When unstrained Cd1 S1 (zincblende, F-43m) is measured, the band gap is 2.4 eV (300 K, direct). We ran HSE06@PBE on Cd1 S1 (P6₃mc) (uniaxial strain ε = -1.5% along [0001]) and found that its theoretical band gap is 2.04 eV.
When Ge3 Sn1 (P4̄m2) is calculated with PET-MAD-S 1.6 (machine-learned potential), the volume per atom is 26.0 Å^3/atom.
We ran r2SCAN meta-GGA on NbW2 (I4/mmm) and found that its volume per atom is 16.5 Å^3/atom.
When Hg3 Ni1 O4 (P6₃mc) is calculated with PBE+U, the largest atomic spin magnetic moment is 1.920 μB.
As measured, NiGa (Pm-3m) has a volume of 12.09 Å³/atom (diffraction). We ran DFT (PBEsol) on B2 NiGa (Pm3̄m) and found that its volume per atom is 12.0 Å^3/atom.
When CoS2 (Pa-3) (no spin) is calculated with DFT (PBEsol), the energy relative to the ferromagnetically initialized state is 7.09 meV per Co atom.
We ran DFT (PBEsol) on Hf2 Se10 Zr3 (I4/mmm) (remark: doubtful) and found that its electronic DOS in a window of about ±0.4 eV centered on the Fermi energy is 0.423 states/eV per atom.
Experimentally, unstrained Cr2 Fe1 S4 (spinel, Fd-3m) has a saturation moment per atom of 0.214 μB. We ran DFT (PBEsol) on Cr2 Fe1 S4 (Fd3̄m) (uniaxial strain ε = +1.2% along [110]) and found that its net magnetization is 0.29 μ_B/atom.
We ran PET-OMat-S+D3(BJ) (machine-learned potential) on Al2 N1 P1 (Amm2) (remark: doubtful: it relaxed to a cell whose proportions differ from the given one's by over 8%) and found that its formation energy per atom is -0.34 eV atom⁻¹.
We ran DFT (PBE) on MgZn4O5 (R-3m) and found that its lattice parameter a is 3.057 Å, its c lattice constant is 37.38 Å, its D_calc is 6.026 g/cm3 and its mean NN distance is 2.154 Å.
When Cd1 O6 Si2 Sn1 (C2/c) is calculated with DFT (PBEsol), the me* is 1.99 m_e.
When Hf1 O4 Ti1 (orthorhombic, Pbcn) is measured, the optical gap is 3.42 eV (film, annealed, indirect allowed transition, XPS Hf:Ti 0.38:0.62, optical absorption). We ran GLLB-SC on Hf1 O4 Ti1 (Pc) (+1% axial strain along [100] at fixed cross-section) (remark: doubtful: the k-points may have missed a band edge, or a crossing of bands) and found that its theoretical band gap is 5.03 eV.
We ran PBE+D3(BJ) on Hf1 S1 Se1 (P3m1) (at 0.5 GPa) and found that its volume per atom is 22.5 Å^3/atom.
We ran r2SCAN meta-GGA on Cs3Sr (Pm-3m) and found that its D_calc is 2.060 g/cm3, its mean NN distance is 5.175 Å, its lattice parameter a is 7.319 Å and its average distance from the Cs site to its 12 nearest neighbors is 5.175 Å.
We ran MACE-MPA-0 (machine-learned potential) on Ge1 S4 Sb2 (I4̄m2) and found that its volume per atom is 23.4 Å^3/atom.
We ran PET-OMat-S (machine-learned potential) on L12-ordered CuAu₃ (remark: without LO-TO splitting) and found that its highest optical phonon frequency at Γ is 152 cm^-1.